Computed values

Within hybrid DFT (HSE06), EuGaO3 (space group C2/m) (+1.6% uniaxial strain along [100], other dimensions held) is found to have a maximum spin magnetic moment on a single atom of 5.910 μ_B.
FeCr3O6 (space group R3, No. 146) was studied in DFT (PBE), where its maximum spin magnetic moment on a single atom equals 3.796 μ_B.
TaPb2FeO6 (space group Pmma, No. 51) was studied in PBEsol+U (remark: not the ground state), where its maximum spin magnetic moment on a single atom equals 4.321 μ_B. Experiment gives TaPb2FeO6 (alloy, R3m) an ordered moment of 3.08 μB (for Fe, 10 K, neutron powder diffraction).
Within DFT (PBE), SnNi8Mn7 (space group R-3m, No. 166) is found to have a maximum spin magnetic moment on a single atom of 3.550 μ_B.